compound & symmetry & case & method & remark & result & observed \\
\hline
Fe$_3$Si (triiron silicide) & Fm$\bar{3}$m, no. 225 & - & DFT (LDA) & - & P-wave velocity 7.31 km/s; transverse sound velocity v$_t$ 3.83 km/s; T$_D$ 579 K & Debye temperature 437 K (calorimetric) \\
T′-neodymium cuprate & I4/mmm, no. 139 & - & r²SCAN0 & - & heat of formation -2.93 eV per atom & - \\
chalcopyrite lithium gallium telluride & I$\bar{4}$2d, no. 122 & - & DFT (r2SCAN) & - & average volume per atom 30.1 Å³ per atom & - \\
manganese tungstate & P2/c & - & MS2 & - & C$_{33}$ 270 GPa; C$_{44}$ 67.4 GPa; C$_{66}$ 41.1 GPa & - \\
rock-salt lanthanum antimonide & Fm$\bar{3}$m, no. 225 & - & SCAN & - & heat of formation -1.42 eV per atom & formation enthalpy -261.1 kJ/mol (300 K, direct-reaction isoperibol calorimetry) \\
alpha-sodium metavanadate & C2/c, no. 15 & - & r²SCAN+D3 & - & computed E$_{gap}$ 3.60 eV & band gap 3.1 eV (powder, 295 K, diffuse reflectance) \\
C15 ZrCr$_2$ & Fd$\bar{3}$m, no. 227 & - & BLYP & - & heat of formation -0.04 eV per atom & - \\
rock-salt europium monoxide & - & - & B3LYP & - & T$_D$ 346 K & Debye temperature 353 K \\
zinc-blende gallium phosphide & - & - & PBE+D3 & without LO-TO splitting & highest optical phonon frequency at Γ 359 1/cm & highest zone-centre phonon 367 cm⁻¹ (zinc blende, Raman spectroscopy) \\
BiCdO$_2$Cl & P2$_1$/m, no. 11 & - & BLYP & it relaxed far from the starting structure & computed E$_{gap}$ 2.71 eV & - \\
cubic cadmium telluride & - & - & hybrid DFT (HSE06) & - & B$_0$ 39 GPa & bulk modulus 42 GPa (cubic ZnS type, mean cation polyhedral modulus, equals crystal's by symmetry) \\
CsGdZnTe$_3$ & Cmcm, no. 63 & - & r²SCAN+D4 & in its own antiferromagnetic order & net magnetization 0.00 μ_B/atom & - \\
Mo2S3 & P21/m & - & rVV10 & - & heat of formation -0.72 eV per atom & formation enthalpy -99 kcal/mol, or -0.859 eV/atom (298 K) \\
bismutocolumbite (bismuth niobate) & - & - & PBE0 & - & computed minimum direct band gap 5.25 eV & BiNbO4 (P-1): band gap 3.36 eV (powder, diffuse reflectance) \\
tetragonal zinc fluoride & - & - & RPBE, Reuss's bound, as under hydrostatic pressure & - & B$_0$ 74 GPa & bulk modulus 105.15 GPa (rutile, 296 K, adiabatic, Hill average from single-crystal elastic constants, ultrasonic pulse) \\
wurtzite CdSe & P63mc & - & r²SCAN0 & - & NAC-corrected ω$_{max}$ at Γ 211 1/cm & zone-centre LO phonon 26.1 meV (bulk) \\
dolomite (calcium magnesium carbonate) & - & - & BEEF-vdW & - & C$_{33}$ 105 GPa; C$_{44}$ 36.7 GPa; C$_{66}$ 63.4 GPa & C33 113 GPa (dolomite, 298 K), C44 39.1 GPa (Brillouin scattering) \\
alpha-K$_2$Hg$_3$Sn$_2$S$_8$ & - & - & SCAN & - & heat of formation -0.63 eV per atom & - \\
tetragonal TlSe & I4/mcm & on the r2SCAN+rVV10 structure & r²SCANh & - & computed minimum direct band gap 1.25 eV & smallest direct gap 0.99 eV (in the basal plane, polarised optical measurement) \\
Ni$_2$Mo$_3$O$_8$ & P6$_3$mc, no. 186 & - & DFT-PBE & - & lattice parameter a 5.775 Å; lattice constant c 9.946 Å & a = 5.747, c = 9.863 Å (15 K, neutron powder diffraction) \\
AgAuTe$_4$ & P2/c, no. 13 & - & BLYP & - & C$_{33}$ 47.9 GPa; C$_{44}$ 9.8 GPa; C$_{66}$ 10.3 GPa & - \\
monoclinic tungsten(VI) oxide & P2$_1$/c, no. 14 & - & optB88-vdW & - & lattice parameter a 7.470 Å; unit-cell edge length b 7.423 Å; lattice constant c 10.550 Å; angle between the a and c axes 133.64 ° & a = 7.297, b = 7.528, c = 7.68 Å (monoclinic, powder, P21/n setting, XRD Rietveld refinement, on the paper's own axes) \\
diopside (CaMgSi2O6) & C2/c & - & optB88-vdW & - & C$_{33}$ 264 GPa; C$_{44}$ 79.6 GPa; C$_{66}$ 74.9 GPa & - \\
C16 copper dialuminide & - & - & DFT (r2SCAN) & - & B$_0$ 114 GPa & bulk modulus 117 GPa (powder, equation of state fit) \\
alpha-cesium chloride & Pm$\bar{3}$m, no. 221 & - & r²SCAN+D3 & - & B$_0$ 20 GPa & bulk modulus 18.2 GPa (CsCl type) \\
TlCr5Se8 & C2/m & - & revPBE+D3 & D3 may have made this false & heat of formation -0.70 eV per atom & - \\
tetragonal ADA (ammonium dihydrogen arsenate) & - & - & r²SCAN+rVV10 & - & heat of formation -0.96 eV per atom & formation enthalpy -1052 kJ/mol (298 K) \\
c-indium(III) oxide & - & - & PET-OMATPES (a learned potential that was trained on r²SCAN), at its own relaxed structure and not DFT's & - & heat of formation -1.83 eV per atom & formation enthalpy -930.9 kJ/mol, or -1.93 eV/atom (298 K) \\
tetragonal silver thiogallate & - & - & OFR2 & without LO-TO splitting & highest optical phonon frequency at Γ 355 1/cm & highest zone-centre phonon 368.3 cm⁻¹ (E(TO) mode) \\
chalcopyrite silver aluminium selenide & - & - & PBE0 & - & average volume per atom 24.8 Å³ per atom & volume 23.83 Å³/atom (diffraction) \\
Cs$_2$Hg$_3$I$_8$ & Cm, no. 8 & on the r2SCAN+rVV10 structure & G₀W₀@HSE06 & - & computed minimum direct band gap 3.49 eV & - \\
TlBiS2 & R-3m & - & r²SCAN0 & - & heat of formation -0.46 eV per atom & - \\